Simulation summary

## indium gallium zinc oxide (InGaZnO4) (R3m)
optB88-vdW results
computed band gap: 1.08 eV
experiment: InGaZnO4 (R-3m): band gap 3.5 eV (single crystal)

## wurtzite ZnTe (P6_3mc)
HSEsol results
computed band gap: 2.12 eV
experiment: ZnTe (P63mc): band gap 2.3 eV (nanostructure, micro-photoluminescence of single nanowires at room temperature)

## MgHgO2 (R-3m), at 4 GPa
MS0 results
computed band gap: 2.17 eV

## HgZn5S4Te2 (R3)
r2SCAN results
computed band gap: 0.98 eV

## Be2Zn3Se4Te (R3m), -3% biaxial strain parallel to (11-20)
HSE06 results
computed band gap: 2.56 eV

## CaLaRu2Sn2 (P4mm), +1.5% biaxial strain in the (001) plane
HSE06 results
computed band gap: 0.00 eV

## KAg2SbSe4 (I-42m)
HISS results
computed band gap: 1.53 eV

## ZrSSe (P2_1/m)
HSE06 results
computed band gap: 1.28 eV
experiment: ZrSSe (P-3m1): band gap 1.46 eV (single crystal, n-type, approximate)